First-principles data

Within r2SCAN, orthorhombic Cl3 Na1 Sc1 (space group No. 70) is found to have a maximum local magnetic moment of 0.62 μB, a J$_{s}$ of 0.00 T and an energy of the lowest non-ferromagnetic order relative to the ferromagnetic state of -3 meV per magnetic atom.
triclinic Cr1 Fe2 In1 S6 (space group No. 2) was studied in r2SCAN (remark: the magnetic order is undecided), where its maximum local magnetic moment equals 3.40 μB, its J$_{s}$ equals 0.17 T and its energy of the lowest non-ferromagnetic order relative to the ferromagnetic state equals -258 meV per magnetic atom.
Within r2SCAN, cubic Lu1 Ni4 Sb1 (space group No. 216) is found to have a maximum local magnetic moment of 0.49 μB, a J$_{s}$ of 0.25 T, a magnitude of the spin polarisation of the Fermi-level density of states of 36 % and an energy of the lowest non-ferromagnetic order relative to the ferromagnetic state of 3 meV per magnetic atom.
Within r2SCAN, tetragonal C1 Fe1 Mn2 Zn1 (space group No. 123) is found to have a maximum local magnetic moment of 2.96 μB, a J$_{s}$ of 0.00 T, a magnitude of the spin polarisation of the Fermi-level density of states of 0.0 % and an energy of the lowest non-ferromagnetic order relative to the ferromagnetic state of -17 meV per magnetic atom.
Within r2SCAN, tetragonal Mn3 N4 P1 (space group No. 121) (remark: the magnetic order is undecided) is found to have a maximum local magnetic moment of 3.52 μB, a J$_{s}$ of 0.00 T, a magnitude of the spin polarisation of the Fermi-level density of states of 0.0 % and an energy of the lowest non-ferromagnetic order relative to the ferromagnetic state of -345.3 meV per magnetic atom.
cubic Cd1 Cl6 Cs2 Pd1 (space group No. 225) was studied in r2SCAN, where its maximum local magnetic moment equals 1.15 μB, its J$_{s}$ equals 0.00 T and its energy of the lowest non-ferromagnetic order relative to the ferromagnetic state equals -110 meV per magnetic atom.
Within r2SCAN, cubic S4 Si1 V2 (space group No. 227) is found to have a maximum local magnetic moment of 2.22 μB, a J$_{s}$ of 0.00 T and an energy of the lowest non-ferromagnetic order relative to the ferromagnetic state of -186.9 meV per magnetic atom.
trigonal Mn2 Mo1 O6 (space group No. 149) was studied in r²SCAN+U, where its maximum local magnetic moment equals 4.20 μB, its J$_{s}$ equals 0.24 T and its energy of the lowest non-ferromagnetic order relative to the ferromagnetic state equals -9 meV per magnetic atom.
Within r²SCAN+U+rVV10, tetragonal Cl9 Cs1 Mn4 (space group No. 88) is found to have a maximum local magnetic moment of 4.44 μB, a J$_{s}$ of 0.00 T and an energy of the lowest non-ferromagnetic order relative to the ferromagnetic state of -7 meV per magnetic atom.
Within r²SCAN+U, monoclinic Fe4 Nb1 O8 (space group No. 9) (remark: the magnetic order is undecided) is found to have a maximum local magnetic moment of 3.93 μB, a J$_{s}$ of 0.08 T and an energy of the lowest non-ferromagnetic order relative to the ferromagnetic state of -56 meV per magnetic atom.
Measurements on Ba1 Fe2 Se3 (orthorhombic Pnma) find an ordered moment of 2.8 μB (powder, for Fe, neutron scattering). Within r2SCAN, orthorhombic Ba1 Fe2 Se3 (space group No. 38) is found to have a maximum local magnetic moment of 3.19 μB, a J$_{s}$ of 0.00 T and an energy of the lowest non-ferromagnetic order relative to the ferromagnetic state of -175 meV per magnetic atom.
Within r2SCAN, brown phase BaNd$_{2}$CuO$_{5}$ (remark: 4f moments left out; the magnetic order is undecided) is found to have a maximum local magnetic moment of 0.61 μB, a J$_{s}$ of 0.09 T and an energy of the lowest non-ferromagnetic order relative to the ferromagnetic state of 0.0 meV per magnetic atom.
rhombohedral Co2 Cs2 O5 (space group No. 160) was studied in r²SCAN+U, where its maximum local magnetic moment equals 2.78 μB, its J$_{s}$ equals 0.00 T and its energy of the lowest non-ferromagnetic order relative to the ferromagnetic state equals -500 meV per magnetic atom.
Within PBE, orthorhombic Fe4 Hf3 Si4 (space group No. 71) is found to have a maximum local magnetic moment of 1.01 μB, a J$_{s}$ of 0.00 T, a magnitude of the spin polarisation of the Fermi-level density of states of 0.0 % and an energy of the lowest non-ferromagnetic order relative to the ferromagnetic state of -7 meV per magnetic atom.
Experiment gives FeO(OH) (α (goethite), Pnma) an ordered moment of 4 μB (for Fe). Experiment gives FeO(OH) (goethite, Pnma) a saturation magnetisation of 0.0025 T (weak moment from uncompensated spins at vacancies). Within r²SCAN+U, epsilon-FeO(OH) is found to have a maximum local magnetic moment of 3.92 μB, a J$_{s}$ of 0.00 T and an energy of the lowest non-ferromagnetic order relative to the ferromagnetic state of -192 meV per magnetic atom.
HfCr2 (space group P63/mmc) was studied in r2SCAN, where its maximum local magnetic moment equals 2.07 μB, its J$_{s}$ equals 0.03 T, its magnitude of the spin polarisation of the Fermi-level density of states equals 11 % and its energy of the lowest non-ferromagnetic order relative to the ferromagnetic state equals -18 meV per magnetic atom.